DFT results

[PET-OMat-S+D3(BJ) (machine-learned potential)] LaTaO₄ in R3̄m: lowest optical-branch frequency at the BZ center (negative for an imaginary mode) = -129.7 cm-1
[revPBE+D3] Ga₂SeS in P6₃mc: mh* (harmonic average over directions) = 0.317 m_e
[DFT-PBE] LaYNb₂O₈ in C2, sheared by +6.75% between the [100] and [010] axes: energy relative to the unstrained structure = 5.706 meV per atom, tangential stress = 1.989 GPa
[rev-vdW-DF2] GaN in P6̄m2: volumetric mass density = 5.123 g/cm^3, average nearest-neighbor distance = 1.859 angstrom, cell length a = 3.221 angstrom, cell parameter along the c axis = 6.043 angstrom, average distance from the Ga site to its 3 nearest neighbors = 1.859 angstrom [measured: GaN (hexagonal, P63mc): density 6.1 g/cm³ (293 K)]
[DFT (r2SCAN)] BaZrSe₃ in Pnma: bulk modulus = 46 GPa
[DFT (r2SCAN)] NbMo in Pm-3m: formation energy per atom = -0.14 eV atom⁻¹
[DFT-PBE] Ga2AlPAs2 in I-4m2: calculated minimum direct band gap = 1.392 eV
[PW91] L10 PdZn, -2% [100] uniaxial strain: volume per atom = 14.2 Å³ per atom [measured: unstrained PdZn (P4/mmm): volume 14.06 Å³/atom (diffraction)]
[DFT-PBEsol] wurtzite AlAs in P6₃mc: volumetric mass density = 3.692 g/cm^3, average nearest-neighbor distance = 2.457 angstrom, cell length a = 4.008 angstrom, cell parameter along the c axis = 6.588 angstrom, average distance from the As site to its 4 nearest neighbors = 2.460 angstrom [measured: AlAs (cubic, F-43m): density 3.76 g/cm³ (300 K)]
[DFT-PBE] YLuAl₂O₆ in I4̄2m, P = 20 GPa (remark: without LO-TO splitting): highest-frequency Γ mode without LO–TO splitting = 869 cm-1
[PBE+D3(BJ)] Pt₃Se₄S₂ in R3, +2% isotropic strain within the (0001) plane: cell length a = 6.549 angstrom, cell parameter along the c axis = 13.95 angstrom, volumetric mass density = 9.283 g/cm^3, average nearest-neighbor distance = 2.482 angstrom, shortest Pt–neighbor distance in the first coordination shell = 2.448 angstrom, longest Pt bond length in the first coordination shell = 2.542 angstrom
[SevenNet-0 (machine-learned potential)] Mn₃ZnF₈ in P4̄2m, uniaxial [001] strain of +2.4%, laterally clamped: energy relative to the unstrained structure = 2.597 meV per atom, uniaxial stress (+ tensile, − compressive) = 2.518 GPa
[DFT-PBEsol] SrLa₃As₃S in P6̄m2 (remark: doubtful: the cell is unstable against strain in DFT): elastic stiffness constant C11 = 53.83 GPa, elastic stiffness constant C12 = 85.79 GPa, elastic stiffness constant C13 = 16.94 GPa, elastic stiffness constant C33 = 103.3 GPa, elastic stiffness constant C44 = 17.71 GPa
[DFT (LDA)] Pb2SSe in Amm2: volume per atom = 25.4 Å³ per atom
[MACE-MPA-0 (machine-learned potential)] La₂Ti₂O₅S in P4/mmm: volume per atom = 14.0 Å³ per atom
[HSE06+D3(BJ)] LiBiCl₆ in R3̄: calculated bandgap energy = 1.78 eV